At the PET-OMat-S (machine-learned potential) level, SiSn (Imm2) shows a V/N of 29.4 A^3/atom.
According to PBE, C3GeSi4 (P-43m) (remark: doubtful: it includes the strain energy of another functional's geometry) has a ΔE_mix vs. F-43m SiC and F-43m SiGe of 401.8 meV/atom.
According to r²SCAN+D3(BJ), arsenic triselenide (As2Se3) (C2/m) (remark: doubtful: it includes the strain energy of another functional's geometry) has an E_f of -0.11 eV atom⁻¹. Experimentally, As2Se3 (phase not stated) has a formation enthalpy of -102.51 kJ/mol (single crystal, 298.15 K).
At the HSE06@PBE level, BrCl2CsPb perovskite (P4/mmm) shows a calculated bandgap of 2.28 eV. When BrCl2CsPb (alloy, Pnma) is measured, the band gap is 2.88 eV.
According to PBEsol, the (10-10) surface of PtAu (R-3m) (4.1 Å film) has a density of states within about 0.2 eV of the Fermi energy of 0.928 states/eV per atom.
At the PBEsol level, neutral Pt_Zr in ZrTiPt2Sn2 intermetallic (R3m) (24-atom supercell, elemental reference states) (remark: doubtful: it includes the strain energy of another functional's geometry) shows a defect formation energy of 4.11 eV.
At the LDA level, the (110) surface of Cs2HgO2 (I4/mmm) (12.8 Å film) shows an ionization potential of 3.83 eV.
According to revPBE, niobium titanium silicide (NbTi3Si4) (Pmmm) has a V/N of 15.3 A^3/atom.
At the PBE+D3(BJ) level, MgO (Fm-3m) shows a calculated bandgap of 4.56 eV. In experiments on it, the band gap is 8.0 eV (NaCl type).
At the PBE+D3(BJ) level, a freestanding sheet of niobium molybdenum sulfide (NbMo2S6) (Cm) (2L) shows a nearest-neighbor distance averaged over all atoms of 2.410 Å, a thickness d from the bottommost to the topmost atom of 8.995 Å and a mean interlayer distance of 5.874 Å.
According to RPBE, F_O in tetragonal zirconia (1 in every 16 substituted) has a calculated width of the largest electronic gap close to EF of 3.943 eV and a calculated energy separation between the highest filled and lowest empty states of 0.000 eV. In the lab, undoped ZrO2 (tetragonal, P42/nmc) shows a band gap of 5.8 eV.
At the PBEsol level, the (1 1 1) facet of cuprous oxide (Cu2O) (Pn-3m) (slab thickness = 7.3 Å) shows an ionization potential of 4.91 eV. When the (111) surface of Cu2O (Pn-3m) is measured, the ionisation energy is 5.54 eV (cuprite, simple cubic, (111) face, 300 K, photoemission with 6 eV laser light).
At the PBE level, a neutral Si vacancy (site 2 of 4) in HfGeSi4N8 (Pm) (42-atom cell) shows a net magnetic moment of the simulation cell (spin only) of 3.942 μ_B and a maximum local spin moment of 0.770 μ_B.
According to PBE, the (101) surface of RhCo2Pt3 (P4/mmm) (7.9 Å film) has a work function of 4.92 eV.
At the HSE06@PBE level, the (1 0 0) facet of stishovite (silica) (slab thickness = 4.2 Å) shows an ionization potential of 10.27 eV. Experimentally, SiO2 (amorphous) has an ionisation energy of 9.4 eV.
According to TPSS, Y3Sc2InN6 (Cm) has a reciprocal of the direction-averaged inverse hole effective mass of 0.399 m_0.
At the PBE+D3(BJ) level, a neutral S vacancy (site 5 of 7) in Mo4S7Se (Pm) (24-atom cell) shows a mean radial shift ⟨Δr⟩ of the defect's first neighbours (negative if inward) of -0.026 Å and a maximum atomic displacement in the host lattice of 0.038 Å.
At the PET-OMat-S (machine-learned potential) level, ordered Hf0.875Zr0.125Si (C2) shows a B0 of 148 GPa.
At the PBEsol level, beta-ruthenium tetraphosphide shows a calculated bandgap of 1.04 eV. In experiments on it, the band gap is 0.64 eV (h, triclinic, powder, 400 to 550 K, thermal gap, twice the resistivity activation energy, resistivity vs temperature).
According to PBEsol, neutral Cd_Sc in scandium cadmium aluminum oxide (ScCdAlO4) (R3m) (28-atom simulation cell) has a mean radial shift ⟨Δr⟩ of the defect's first neighbours (negative if inward) of 0.118 Å and a maximum atomic displacement in the host lattice of 0.163 Å.
At the PBEsol+D3 level, the (110) surface of zinc-blende AlAs (F-43m) (10.1 Å film) (remark: doubtful: it includes the strain energy of another functional's geometry) shows a specific surface energy of 1.00 J/m2.
At the PBE+D3(BJ) level, Bi4Sb4Se3S3Te6 (Pm) shows a reciprocal of the direction-averaged inverse hole effective mass of 0.195 m_0 and a ΔE_mix vs. R3m Bi2Sb2S3Te3 and R3m Bi2Sb2Se3Te3 of 3.996 meV/atom.
At the PBE+D3(BJ) level, a freestanding sheet of BiSbTe3 (P2_1/m) (2L) shows an ionization potential of 4.81 eV.
According to PET-MAD-S 1.6 (machine-learned potential), AlIn3P2Sb2 (Fmm2) has a G_Hill of 26.55 GPa, a Young's modulus (Voigt–Reuss–Hill average) of 68.64 GPa, a Γ-point frequency of the computational cell's topmost phonon branch of 374.2 cm-1, a ΔE_mix vs. P-4m2 In2PSb and P-4m2 Al2PSb of 3.729 meV/atom, a VRH Poisson's ratio of 0.292 and a hardness (Vickers, empirical estimate) of 4.010 GPa.
At the PBEsol+D3(BJ) level, ordered Rb0.5Na0.5 (Pm-3m) (remark: doubtful) shows a mixing energy relative to Rb and Na in the Im-3m structure of 31.64 meV/atom.
According to HSE06@PBE, GeO6Si2 (C2) has a calculated width of the largest electronic gap close to EF of 6.819 eV and a calculated energy separation between the highest filled and lowest empty states of 6.819 eV.
According to r²SCAN, Fe_Ir in A15 IrTi3 (Pm-3n) (1 in every 8 substituted) has a substitution energy E_sub of 2.98 eV.
According to HSE06, the (110) surface of diamond-cubic Ge (Fd-3m) (18.3 Å film, hydrogen-capped) has a calculated minimum direct band gap of 1.053 eV.
According to PBE, CsO6SbW (Imma) (remark: doubtful: it includes the strain energy of another functional's geometry) has an E_f of -1.90 eV atom⁻¹.
According to SCAN, Ag_Ni in NiTi2 intermetallic (Fm-3m) (1 in every 8 substituted) has a density of states within about 0.4 eV of the Fermi energy of 1.211 states/eV per atom, a degree of spin polarisation around EF of 23.95 %, a net magnetic moment of the simulation cell (spin only) of 10.68 μ_B and a maximum local spin moment of 0.646 μ_B.
According to PBE, BrClMgNa4Te2 (I4mm) has a B0 of 19 GPa.
At the rev-vdW-DF2 level, boron nitride (BN) (Fmm2) shows a V/N of 9.0 A^3/atom. Experimentally, BN (F-43m) has a volume of 5.91 Å³/atom (diffraction).